Task: estimate the HSE06 result for a 2D sheet of ZrSnO<sub>4</sub>.
Answer: conduction band minimum below the vacuum level 4.8 eV

Task: estimate the PET-OMAD-S (machine-learned potential) result for a 2D sheet of Bi<sub>4</sub>Sb<sub>2</sub>TeS<sub>8</sub>.
Answer: formation enthalpy -0.3 eV atom⁻¹

Q: What does PBEsol give for the (101) surface of L10 NiFe (space group P4/mmm) (8.1 Å film)?
A: The surface energy per unit area is 2.5 J/m^2.

Q: What does PBEsol give for Ga<sub>2</sub>In<sub>2</sub>P<sub>3</sub>As (space group R3m)?
A: The theoretical maximum gap around the Fermi energy is 0.202 eV and the theoretical energy of the lowest unoccupied state relative to the highest occupied state is 0.202 eV.

Task: estimate the r2SCAN result for Al<sub>2</sub>CuAg(110) surface (space group P4mm) (9.9-Å-thick slab) (remark: doubtful: it includes the strain energy of another functional's geometry).
Answer: surface energy per unit area 1.1 J/m^2

Q: What does WC give for an In atom occupying an Al lattice site (InAl) in AlGaNAs (space group R3m) (substituted fraction x = 1/7)?
A: The average DOS within approximately ±0.4 eV of the Fermi level is 0.170 states/eV per atom.

Q: What does LDA give for a 2D sheet of GeSb<sub>2</sub>SeTe<sub>3</sub> (space group R3m) (1 monolayer)?
A: The theoretical direct gap E<sub>g</sub>,dir is 0.507 eV.

Q: What does HSE06@PBE give for ordered Mg<sub>0.5</sub>Zn<sub>0.5</sub>O (space group Pmc2<sub>1</sub>)?
A: The theoretical direct gap E<sub>g</sub>,dir is 3.873 eV.
In the lab, Mg0.5Zn0.5O (alloy, P63mc) shows a band gap of 4.5 eV (film).

Q: What does optB88-vdW give for Nb<sub>3</sub>Ta<sub>2</sub>HfN<sub>6</sub> (space group Pm)?
A: The average DOS within approximately ±0.4 eV of the Fermi level is 0.280 states/eV per atom.

Task: estimate the PBE result for neutral interstitial Ga (Ga<sub>i</sub>) in AlGa<sub>2</sub>In<sub>3</sub>P<sub>6</sub> (space group P3m1) (36 atoms per supercell, pure elements as reference) (remark: doubtful: it includes the strain energy of another functional's geometry).
Answer: E<sub>form</sub> 3.2 eV

Q: What does PBE give for the neutral C interstitial (C<sub>i</sub>) in pentavanadium trisilicide (space group P6<sub>3</sub>/mcm) (supercell size: 32 atoms, chemical potential limit: V-rich)?
A: The E<sub>form</sub> is -2.6 eV.

Task: estimate the PBEsol result for Hf<sub>2</sub>GeSiO<sub>8</sub> (space group I-4) (remark: doubtful: it includes the strain energy of another functional's geometry).
Answer: formation enthalpy -2.9 eV atom⁻¹

Q: What does r2SCAN give for a neutral Ge vacancy in chalcopyrite ZnGeP2 (space group I-42d) (32-atom cell)?
A: The mean outward relaxation of the nearest neighbours around the defect is -0.073 Å and the largest displacement of a host atom is 0.082 Å.

Q: What does PBE give for a Zn atom occupying a Pt lattice site (ZnPt) in PdPtSi<sub>2</sub> (space group Pmn2<sub>1</sub>) (dopant: Zn, 25%)?
A: The average DOS within approximately ±0.4 eV of the Fermi level is 0.287 states/eV per atom.

Task: estimate the PBE result for the (100) surface of ZnO (space group P42/mnm) (11.1 Å film).
Answer: ionisation energy 5.5 eV
Experiment gives ZnO (P63mc) an ionisation energy of 7.92 eV.

Q: What does PBE give for the (010) surface of Cs2ZrPAs (space group Immm) (8.0 Å film)?
A: The work function is 2.9 eV.

Task: estimate the PBEsol result for Cu<sub>3</sub>Ni<sub>2</sub> (space group C2/m) (remark: doubtful).
Answer: average DOS within approximately ±0.2 eV of the Fermi level 0.736 states/eV per atom

Task: estimate the PBE+D3(BJ) result for a C atom occupying a N lattice site (CN) (site 1 of 2) in beta-silicon nitride (substituted fraction x = 1/16).
Answer: total spin magnetic moment of the cell 1 μB and largest atomic spin magnetic moment 0.536 μB

Q: What does PBEsol give for a thin (010)-oriented layer of ordered W<sub>0.5</sub>Mo<sub>0.5</sub>Si<sub>2</sub> (~8 Å thick ({001} of the parent tetragonal lattice), outermost Si replaced by As)?
A: The mean distance to the closest neighbouring atom is 2.616 Å, the thickness d from the bottommost to the topmost atom is 6.765 Å and the substituent–host nearest-neighbor distance in the film is 2.688 Å.

Task: estimate the PET-OMat-S (machine-learned potential) result for Sn<sub>2</sub>CGe (space group R3m).
Answer: softest optical mode frequency at q = 0 (negative if unstable) 66.43 cm⁻¹

Q: What does PBEsol give for Ga<sub>2</sub>AlIn<sub>3</sub>N<sub>6</sub> (space group P31m)?
A: The H<sub>V</sub> (empirical estimate) is 10.95 GPa, the longitudinal wave velocity of the polycrystalline aggregate is 6.381 km s⁻¹, the shear sound speed (polycrystalline) is 3.413 km s⁻¹ and the Debye temperature from elastic wave velocities is 479.9 K.

Q: What does LDA give for zinc-blende indium arsenide(110) surface (space group F-43m) (6.6-Å-thick slab) (remark: doubtful: it includes the strain energy of another functional's geometry)?
A: The surface energy per unit area is 0.7 J/m^2.
Experimentally, the (110) surface of InAs (F-43m) has a surface energy of 0.43 J/m² (single crystal, (110) face, indentation).

Task: estimate the PBEsol+D3(BJ) result for Al<sub>2</sub>InAs<sub>3</sub> (space group I-4m2).
Answer: atomic volume 24 Å³ per atom

Q: What does LDA give for ordered Si<sub>0.5</sub>Ge<sub>0.5</sub>C(100) surface (space group P-4m2) (film thickness: 11.0 Å, termination: H)?
A: The conduction band minimum below the vacuum level is 3.0 eV.

Q: What does PBEsol give for Hf<sub>2</sub>CH(11-20) surface (space group R-3m) (4.9-Å-thick slab)?
A: The slab thickness between the outermost nuclei is 3.219 Å and the smallest interatomic separation is 2.091 Å.

Q: What does PBEsol give for the neutral H interstitial (H<sub>i</sub>) in La<sub>2</sub>Sb (space group I4/mmm) (30 atoms per supercell)?
A: The average DOS within approximately ±0.4 eV of the Fermi level is 1.065 states/eV per atom.

Q: What does PBEsol give for AlInO<sub>3</sub> (space group R3c)?
A: The hole effective mass m<sub>h</sub>* harmonically averaged over directions is 2.684 m_e.

Q: What does PBE+D3(BJ) give for ordered WSe<sub>1.5</sub>S<sub>0.5</sub> (space group Cm)?
A: The formation enthalpy is -0.7 eV atom⁻¹.

Q: What does LDA give for Bi2Sb2SeTe5 (space group Pm)?
A: The atomic volume is 31 Å³ per atom.

Task: estimate the PET-OMat-S (machine-learned potential) result for a neutral missing In atom (VIn) (site 3 of 3) in In<sub>3</sub>BiO<sub>6</sub> (space group R3) (30 atoms per supercell, pure elements as reference).
Answer: E<sub>form</sub> 5.1 eV

Q: What does PBE give for rutile molybdenum dioxide(100) surface (space group P4<sub>2</sub>/mnm) (11.7-Å-thick slab)?
A: The work function is 4.7 eV.
As measured, MoO2 (P21/c) has a work function of 5.9 eV (photoemission spectroscopy).

Task: estimate the SevenNet-l3i5 (machine-learned potential) result for a neutral missing N atom (Va<sub>N</sub>) in TiVCN (space group R3m) (28 atoms per supercell, pure elements as reference).
Answer: E<sub>form</sub> 1.2 eV